Simulation summary

- VGe3 in Pm-3n, under uniaxial strain of +2.4% in the [111] direction, other dimensions fixed: MACE-MPA-0 (machine-learned potential) strain energy per atom 3.828 meV per atom, σ (uniaxial, tension positive) 3.336 GPa
- BiFeO3 in R3m: PBE E_form -1.2 eV per atom
- L12 Pd3Pt: revPBE calculated band gap 0.0 eV
- cobalt(II) chloride (CoCl2), sheet, strained +1.2% along both in-plane axes: MACE-MPA-0 (machine-learned potential) lowest zone-center optical phonon frequency (negative if imaginary) 141.9 cm-1
- Rb4K2Fe2O5 in C2/m: PBE+U magnetic moment 0.0 μB per atom
- NaCsSe in P4/nmm: PBEsol mass per unit volume 3.519 g cm⁻³, mean nearest-neighbour (NN) spacing 2.983 Å, lattice constant a 5.101 Å, c 8.517 Å, mean bond length between the Cs site and its 4 nearest neighbours 3.444 Å [experiment: a = 4.99, c = 8.087 Å (diffraction)]
- GaAlNP in R3m: LDA Hill shear modulus 57.44 GPa, E_Hill 147.6 GPa, elastic constant C11 185.7 GPa, elastic constant C12 73.75 GPa, elastic constant C13 62.61 GPa, elastic constant C33 271.3 GPa
- Ga4Al4P7As in P3m1, ε_[0001] = +0.5%, uniaxial: PBEsol lattice constant a 3.862 Å, c 25.57 Å, mass per unit volume 3.411 g cm⁻³, mean nearest-neighbour (NN) spacing 2.369 Å, shortest P–neighbor distance in the first coordination shell 2.365 Å, largest P–ligand distance in the first coordination shell 2.384 Å
- HfHgGa in P-6m2, keeping the HfAuGa lattice: AM05 average DOS within approximately ±0.4 eV of the Fermi level 0.373 states/eV per atom
- Si8C7Ge in P3m1, at 2 GPa: rev-vdW-DF2 mean atomic volume 12 Å³/atom
- HfVCN in R3m: PET-MAD-S 1.6 (machine-learned potential) (remark: without LO-TO splitting) highest-frequency Γ mode without LO–TO splitting 704 cm-1
- cubic Laves phase ZrFe2, ε_[110] = -0.75%, uniaxial: optB88-vdW average DOS within approximately ±0.2 eV of the Fermi level 1.040 states/eV per atom, spin polarization near EF -18.85 %, maximum local spin moment 1.638 μ_B [experiment: unstrained ZrFe2 (MgCu2 type, Fd-3m): ordered moment 1.56 μB (for Fe)]
- Li2PtZn in P4/mmm: SevenNet-l3i5 (machine-learned potential) E_form -0.4 eV per atom
- Hf2V2GeSi in P4mm: r²SCAN mean atomic volume 16 Å³/atom
- Pb2SnS3 in P-3m1: r²SCAN Hill shear modulus 32.73 GPa, E_Hill 82.57 GPa, elastic constant C11 98.77 GPa, elastic constant C12 30.10 GPa, elastic constant C13 43.85 GPa
- GeSiO4 in Cmmm, +2% uniaxial strain along [100]: GLLB-SC directionally averaged hole effective mass (harmonic mean) 1.663 m₀
- Sc2InN3 in P-3m1, at 1.5 GPa: PBE static relative permittivity 48
- Ag4Bi4Se7S in R3m: PBEsol E_form -0.3 eV per atom
- ordered Si0.625Ge0.375 in P-43m, (111)-plane biaxial strain: -2.4%: MACE-MPA-0 (machine-learned potential) strain energy per atom 14.13 meV per atom, mean in-plane stress (negative in compression) -4.589 GPa
- YScTaNbO8 in P2, ε_[001] = -3.6%, uniaxial: r²SCAN largest O–ligand distance in the first coordination shell 2.488 Å, mean transverse normal strain 1.217 %
- HfPtSe4 in P2/m, ε_[001] = +1%, uniaxial: MACE-MPA-0+D3(BJ) (machine-learned potential) mean atomic volume 23 Å³/atom
- cubic perovskite lead metastannate in Pm-3m, at 9 GPa: PBE mean atomic volume 13 Å³/atom [experiment: PbSnO3 (Fd-3m) at ambient pressure: volume 15.39 Å³/atom (diffraction)]
- zirconium disulfide (ZrS2) in Pca21: GW (G0W0 from PBEsol) calculated band gap 1.7 eV [experiment: ZrS2 (P-3m1): band gap 1.68 eV (n-type)]
- VTaO4 in Pnc2: PBEsol magnetic moment 0.3 μB per atom
- ordered Mg0.25Hg0.75S in Amm2: PBE (remark: doubtful) cell length b 8.360 Å, c 11.79 Å, mean bond length between the Hg site and its 4 nearest neighbours 2.584 Å
- SrSc2ZrO6 in R32: rigid-ion Morse (force field) (remark: without LO-TO splitting) highest-frequency Γ mode without LO–TO splitting 843 cm-1
- rock-salt RbF in Fm-3m: HSE06@PBE calculated direct band gap 7.611 eV [experiment: band gap 10.3 eV]
- Ti7V in P-6m2, (0001)-plane biaxial strain: -1%: MACE-MPA-0 (machine-learned potential) strain energy per atom 2.437 meV per atom, mean in-plane stress (negative in compression) -2.297 GPa
- Fe3Al3S4O4 in R3m: PBE calculated band gap 0.0 eV
- indium monoselenide (InSe), sheet, strained +2.4% along both in-plane axes: rSCAN ionization energy 6.2 eV
- In2AlGaTe6 in P1: PBE0@PBE calculated band gap 2.0 eV
- CdCuGa4O8 in F-43m: MACE-MPA-0 (machine-learned potential) longitudinal acoustic velocity (polycrystalline average) 5.919 km s⁻¹, polycrystalline transverse sound velocity 2.863 km s⁻¹, elastic-constant Debye temperature TD 425.9 K